First-principles data

With HSE06 hybrid DFT, we obtain for ZnSiO3 (zinc metasilicate) (Pnma) a cell volume per atom of 8.2 Å³/atom. In experiments on ZnSiO3 (C2/c), the volume is 11.05 Å³/atom (diffraction).

With LAK, we obtain for Mn2VGeN (I4/mcm) (remark: doubtful) an electronic DOS in a window of about ±0.4 eV centered on the Fermi energy of 0.483 states/eV per atom, a spin polarization ratio near the Fermi energy of -41.71 % and a maximum local spin moment of 3.569 Bohr magnetons.

With HSE06 hybrid DFT, we obtain for Ta-site Ru (Ru(Ta)) in ZrTaN3 (Pnma) (1 in 8) an energy of substitution of 5.53 eV.

Calculations on a neutral vanadium vacancy (Vac(V)) (next to 2 Ti) in TiV5Sn2 (P-4m2) (32-atom cell, from the pure elements) with SevenNet-0 (machine-learned potential) yield an E_f of 0.48 eV.

With TM, we obtain for Sn-site Sb (Sb(Sn)) in SnGe5SeTe5 (P1) (1 in 4) (remark: doubtful: it includes the strain energy of another functional's geometry) an energy of substitution of 1.01 eV.

With DFT (PBEsol), we obtain for a ZrTi6Sb6(10-11) slab (P6/mmm) (12.9 Å film) a computed band gap Eg of 0.00 eV.

Calculations on a neutral Ge-on-As antisite defect (Ge(As)) (8-fold site) in Hf2GeAs3 (P-4m2) (24-atom cell, from the pure elements) with PET-OMat-S (machine-learned potential) yield an E_f of 0.36 eV.

Calculations on TiFe4Au (F-43m) with PBEsol+DMFT yield a maximum long-time d-shell magnetic moment in the paramagnetic phase of 1.530 Bohr magnetons and a largest unscreened (instantaneous) d-shell local moment of 2.250 Bohr magnetons.

With HSE06 hybrid DFT, we obtain for a RbNa2TaSe4(1 0 0) slab (I-42m) (7.5 Å film) a specific surface energy of 0.15 J/m^2.

Calculations on a neutral W vacancy (V(W)) in TaWMo2 (P4/mmm) (32-atom cell, from the pure elements) with DFT (PBEsol) yield an E_f of 4.56 eV.

Calculations on Sb substituting for Hg (site 1 of 2) in AgHg2InS4 (Cm) (1 in 8) with PET-OMat-S (machine-learned potential) yield an energy of substitution of 0.43 eV.

Calculations on a Cs2PbCl2At2(1 0 0) slab (I4/mmm) (11.3 Å film) with DFT (PBEsol) yield a computed band gap Eg of 2.47 eV.

Calculations on a neutral Te-on-S antisite defect (Te(S)) (site 5 of 5) in Nb2W2S5Te3 (P3m1) (36-atom cell, from the pure elements) with HSE06+D3(BJ) (remark: doubtful: it includes the strain energy of another functional's geometry) yield an E_f of 0.74 eV.

Calculations on Mn substituting for Se (3-fold site) in Bi2Se3O10 (C2/c) (1 in 6) with r2SCAN meta-GGA yield a net magnetic moment of the simulation cell (spin only) of 3 Bohr magnetons and a maximum local spin moment of 2.490 Bohr magnetons.

Calculations on a TiRh5(1 0 0) slab (Cmmm) (3.8 Å film) with DFT-LDA yield an electronic DOS in a window of about ±0.2 eV centered on the Fermi energy of 1.831 states/eV per atom.

With vdW-DF2, we obtain for SbSeI (P21/c) a computed largest eigenvalue gap in the neighborhood of the Fermi level of 1.309 eV and a computed E_gap (HOMO-LUMO) of 1.309 eV. Measurements on SbSeI (Pnma) find an optical gap of 1.63 eV (optical absorption).

With SevenNet-l3i5 (machine-learned potential), we obtain for Ca2RhF8 (C2/m) a minimum optical phonon frequency ω_min at the Γ point (imaginary modes negative) of 86.30 cm⁻¹.

Calculations on Nb2W3Mo4 (P-3m1) with mBEEF yield an electronic DOS in a window of about ±0.2 eV centered on the Fermi energy of 0.472 states/eV per atom.

Calculations on Cu4Zn2Si2Te7Se (P1) with DFT-LDA (remark: doubtful: it includes the strain energy of another functional's geometry) yield a mixing energy relative to Cu2ZnSiTe4 and Cu2ZnSiSe4 in the P1 structure of 6.128 meV per atom.

Calculations on a RhCo2Ni2Al5(1 1 0) slab (P4/mmm) (6.1 Å film) with HSE06 hybrid DFT yield a magnetization M of 0.23 Bohr magnetons per atom.

Calculations on a Zr2Ni4ZnAl(10-10) slab (P-3m1) (14.1 Å film) with MS-B86bl yield a work function Φ of 3.60 eV.

Calculations on Pd substituting for Al in B2 IrAl (Pm-3m) (1 in 16) with PBEsol+DMFT yield a maximum long-time d-shell magnetic moment in the paramagnetic phase of 0.021 Bohr magnetons and a largest unscreened (instantaneous) d-shell local moment of 0.704 Bohr magnetons.

With r2SCAN meta-GGA, we obtain for the (10-10) surface of FeAl6Si2 (P-62m) (17.3 Å film) a computed band gap Eg of 0.00 eV.

With AK13, we obtain for PtNi3O6 (R3) a maximum local spin moment of 1.552 Bohr magnetons.